1. Ba3SiBr2 in Immm: r²SCAN+rVV10 enthalpy of formation -1.52 eV per atom
2. orthorhombic BeHg2Te3 in Cmc2_1: r²SCAN+rVV10 enthalpy of formation -0.25 eV per atom
3. monoclinic CrNa2F4 in P2_1/c: r²SCAN+U enthalpy of formation -2.87 eV per atom
4. epsilon1-Cu3Ge in Pmmn: OFR2 enthalpy of formation 0.01 eV per atom
5. tetragonal SnNi2Tm2 in P4/mbm: r²SCAN enthalpy of formation -0.63 eV per atom
6. LaCuO2 in P3m1: r²SCAN enthalpy of formation -2.21 eV per atom
7. orthorhombic HgMg2Se3 in Cmc2_1: HSEsol enthalpy of formation -1.04 eV per atom
8. trigonal Sn3PbO8 in P3_221: HSE06 enthalpy of formation -1.11 eV per atom
9. monoclinic YSrLiS3 in C2/m: r²SCAN enthalpy of formation -2.24 eV per atom
10. rhombohedral Pb7SCl12 in R-3: r²SCAN+rVV10 enthalpy of formation -1.28 eV per atom
11. SrCa3O4 in Cmmm: GGA-PBEsol enthalpy of formation -2.96 eV per atom
12. orthorhombic CaBa2As2 in Ibam: r²SCAN+rVV10 enthalpy of formation -1.36 eV per atom
13. monoclinic Pd2NiAgO6 in C2/m: r²SCAN enthalpy of formation -0.57 eV per atom
14. tetragonal Ba11C2N10 in P4_2nm: GGA-PBEsol enthalpy of formation -0.63 eV per atom
15. rhombohedral Lu4Ba3O9 in R3: r²SCAN+rVV10 enthalpy of formation -3.55 eV per atom
16. Mg3Pd4Bi in R-3m: GGA-PBEsol enthalpy of formation -0.59 eV per atom
17. orthorhombic ZnV3 in Cmmm: r²SCAN enthalpy of formation -0.04 eV per atom
18. tetragonal In2CuLiSe4 in I-4: r²SCAN+rVV10 enthalpy of formation -0.78 eV per atom
19. spinel V2ZnO4: r²SCAN enthalpy of formation -2.40 eV per atom
20. rhombohedral ReIn6O12 in R-3: r²SCAN enthalpy of formation -1.79 eV per atom
21. SrNb4O10 in P1: r²SCAN enthalpy of formation -2.87 eV per atom
22. orthorhombic WYC2 in Pnma: r²SCAN enthalpy of formation -0.38 eV per atom
23. cubic Pd7Np in Fm-3m: r²SCAN enthalpy of formation -0.41 eV per atom
24. hemimorphite (Zn4Si2O7(OH)2·H2O): r²SCAN+rVV10 enthalpy of formation -1.90 eV per atom [measured: formation enthalpy = -3865 kJ/mol for Zn4Si2H4O10 (298.15 K, melt solution calorimetry)]